{"formula": "B1 InN", "measured": "InN (P63mc): volume 15.39 Å³/atom (diffraction)", "xc": "r2SCAN+SOC", "cell volume per atom [Å³/atom]": 12.6}
{"formula": "LaCo2Si", "sg": "R-3m", "xc": "PET-OMat-S (machine-learned potential)", "cell volume per atom [Å³/atom]": 17.4}